Computed values

| formula | symmetry | case | functional | remark | result | experiment |
|---|---|---|---|---|---|---|
| monoclinic Ni$_{3}$PdGeSi$_{3}$ | Pm | in the unit cell of Pt$_{3}$PdGeSi$_{3}$ | r2SCAN | - | computed energy gap 0.0 eV | - |
| monoclinic SnMoSe$_{4}$ | P2/m | - | r2SCAN+rVV10 | - | density of states within about 0.2 eV of the Fermi energy 0.517 states/eV per atom | - |
| monoclinic W$_{3}$TaGe$_{2}$Si$_{6}$ | C2/m | - | SevenNet-l3i5 (machine-learned potential) | - | softest optical mode frequency at q = 0 (negative if unstable) 77.97 1/cm | - |
| trigonal AlBN$_{2}$ | P3m1 | - | PBEsol | - | volume per atom 8 Å³/atom | - |
| cubic InP | F$\bar{4}$3m | - | SCAN | - | computed energy gap 1.0 eV | band gap 1.34 eV (zinc blende, 300 K) |
| PbSbO3 | Fm-3m | - | SevenNet-l3i5 (machine-learned potential) | - | volume per atom 15 Å³/atom | - |
| rhombohedral CuAlNBr | R3m | - | PBE+D3(BJ) | - | volume per atom 17 Å³/atom | - |
| hexagonal Zr$_{4}$AlN$_{3}$ | P6$_{3}$/mmc | - | PBEsol | - | formation energy per atom -1.6 eV per atom | - |
| trigonal RePdAs | P31m | - | RPBE | - | density of states within about 0.2 eV of the Fermi energy 0.863 states/eV per atom | - |
| orthorhombic CuGaO$_{2}$ | Cmc2$_{1}$ | biaxial ε$_{∥}$ = +0.5%, (001) plane | rev-vdW-DF2 | - | volume per atom 12 Å³/atom | unstrained CuGaO2 (R-3m): volume 11.32 Å³/atom (diffraction) |
| Ru3WO8 | R-3 | +1.6% biaxial strain in the (0001) plane | PBEsol | - | lattice parameter a 6.943 angstrom; c-axis lattice parameter 8.390 angstrom; ρ$_{calc}$ 8.749 g/cm³; mean nearest-neighbour distance 1.987 angstrom; minimum first-shell coordination distance d$_{min}$ of W 1.978 angstrom; maximum first-shell W–neighbour separation r$_{max}$ 1.978 angstrom | - |
| B2 CoAl | Pm-3m | - | MACE-MPA-0 (machine-learned potential) | - | bulk modulus B 190 GPa | bulk modulus 162 GPa (CsCl type) |
| PtSe$_{2}$ | - | ultrathin sheet, +2.4% in-plane uniaxial strain perpendicular to the shortest lattice vector | PBEsol | - | mean nearest-neighbour distance 2.501 angstrom; distance between the outermost atomic planes 2.556 angstrom; minimum first-shell coordination distance d$_{min}$ of Pt 2.501 angstrom; maximum first-shell Pt–neighbour separation r$_{max}$ 2.516 angstrom; in-plane transverse strain -0.663 % | - |
| rhombohedral Na$_{4}$HgP$_{2}$ | R$\bar{3}$m | - | mBJ | - | computed energy gap 2.0 eV | - |
| tetragonal In$_{5}$P$_{4}$As | I$\bar{4}$m2 | biaxial ε$_{∥}$ = +1.5%, (001) plane | RPBE | - | computed direct gap E$_{g}$,dir 0.190 eV | - |
| orthorhombic YSc$_{4}$N$_{5}$ | Immm | shear strain of +3% between the [100] and [010] directions | r2SCAN | - | energy difference ΔE with respect to the unstrained lattice 5.547 meV per atom; shearing stress 4.878 GPa | - |
| wurtzite MgTe | P63mc | +1.5% biaxial strain in the (0001) plane, other dimensions held | rSCAN | - | average electron effective mass 0.19 m_0 | - |
| K4BePAs | R3m | +3.38% shear strain between [1-100] and [0001] | PBE | doubtful | directional harmonic mean hole mass ⟨1/m$_{h}$*⟩⁻¹ 2.619 m_0 | - |
| orthorhombic LiBiZr$_{2}$Se$_{6}$ | Pmm2 | at 1 GPa | PBEsol | - | directional harmonic mean hole mass ⟨1/m$_{h}$*⟩⁻¹ 0.638 m_0 | - |
| orthorhombic WMoO$_{6}$ | Imma | at 1.5 GPa | rev-vdW-DF2 | - | volume per atom 14 Å³/atom | - |
| trigonal Ga$_{2}$PAs | P3m1 | biaxial ε$_{∥}$ = +1.5%, (0001) plane | PBEsol | - | volume per atom 22 Å³/atom | - |
| trigonal In$_{3}$Ga$_{3}$P$_{5}$As | P3m1 | - | PBE | - | C$_{44}$ 31.53 GPa | - |
| monoclinic CdHgS$_{2}$ | Cm | - | PBEsol | - | volume per atom 25 Å³/atom | - |
| KNaVF6 | F-43m | - | PBE+U | - | density of states within about 0.2 eV of the Fermi energy 0.822 states/eV per atom; spin polarization ratio near the Fermi energy 100 %; maximum site-projected spin moment 1.118 μB | - |
| trigonal ZrPtSe$_{4}$ | P$\bar{3}$m1 | biaxial ε$_{∥}$ = +0.8%, (0001) plane | GFN1-xTB (tight binding) | doubtful: it relaxed to a cell whose proportions differ from the given one's by over 8% | density of states within about 0.2 eV of the Fermi energy 0.385 states/eV per atom; energy difference ΔE with respect to the unstrained lattice 1.032 meV per atom; average in-plane stress (tensile positive) 0.851 GPa | - |
| orthorhombic AlBAs$_{2}$ | I2$_{1}$2$_{1}$2$_{1}$ | -3% strain along [001], no Poisson relaxation | LAK | - | directional harmonic mean hole mass ⟨1/m$_{h}$*⟩⁻¹ 0.274 m_0 | - |
| tetragonal Cs$_{2}$Ge$_{2}$Cl$_{3}$Br$_{3}$ | P$\bar{4}$m2 | - | PBEsol | - | ρ$_{calc}$ 4.112 g/cm³; mean nearest-neighbour distance 2.873 angstrom; lattice parameter a 5.346 angstrom; c-axis lattice parameter 10.70 angstrom; mean distance between the germanium site and the 6 closest atoms 2.674 angstrom | - |
| wadsleyite (Mg2SiO4) | Imma | -1% uniaxial strain along [001] | PBEsol | doubtful | directional harmonic mean hole mass ⟨1/m$_{h}$*⟩⁻¹ 2.304 m_0 | - |
| rutile-type IrO$_{2}$ | - | - | MACE-MPA-0 (machine-learned potential) | - | polycrystalline shear modulus in the Voigt-Reuss-Hill approximation 81.32 GPa; isotropic Young's modulus in the Voigt–Reuss–Hill (VRH) scheme 220.6 GPa; C$_{11}$ 288.2 GPa; C$_{12}$ 250.5 GPa; C$_{13}$ 192.9 GPa; C$_{33}$ 480.1 GPa | - |
| monoclinic PtPdNi$_{2}$Ge$_{4}$ | Pm | - | PBEsol | - | formation energy per atom -0.4 eV per atom | - |
| Ba2O6RuSn | P4/mmm | - | r2SCAN | - | density of states within about 0.2 eV of the Fermi energy 0.220 states/eV per atom; spin polarization ratio near the Fermi energy -78.80 % | - |
| GaAlP2 | R3m | -3.6% biaxial strain in the (0001) plane, other dimensions held | PBEsol | - | mean nearest-neighbour distance 2.300 angstrom; minimum first-shell coordination distance d$_{min}$ of Ga 2.295 angstrom; maximum first-shell Ga–neighbour separation r$_{max}$ 2.318 angstrom | - |